Crystal	Symmetry	Case	Functional	Result	experiment
Sc2O3	Ia-3	temperature: 300	Boltzmann equation in PET-MAD, on a structure that the potential relaxed and DFT didn't	mean lattice thermal conductivity κL at 300 K (BTE, machine learning potential) 12.74 W/(m·K); lattice thermal conductivity (LTC) along the highest-LTC direction, MLFF-based BTE, 300 K 12.74 W/(m·K); κL along the lowest-κ direction at 300 K (MLIP, BTE) 12.74 W/(m·K); ratio of maximum to minimum directional lattice thermal conductivity at 300 K from the Boltzmann transport equation with a machine learning interatomic potential 1.00; mean lattice contribution to the thermal conductivity at 300 K with all elements monoisotopic (Boltzmann equation, machine-learnt potential) 12.74 W/(m·K); mean ratio of phonon linewidth to phonon frequency at 300 K from the Boltzmann equation with MLIP force constants 1.30 %	thermal conductivity 18 W/(m K) (295 K)
TlSn2Br5	I4/mcm	carriers: holes	HSE06	smallest principal hole effective mass (HSE06) 1.94 m₀; HSE06 hole effective mass along the heaviest direction 2.10 m₀; HSE06 hole DOS mass 5.55 m₀; assured valence-band density of states effective mass at the HSE06 level 5.55 m₀; hole Fermi surface complexity factor (HSE06) 4.5; assured hole complexity factor calculated with the HSE06 hybrid functional 4.5	-
BO3Sb	No. 7	-	HSE06	net spin moment 0.00 μ_B/atom	-
BaF12Ni4	No. 204	-	r2SCAN	net spin moment 0.35 μ_B/atom	-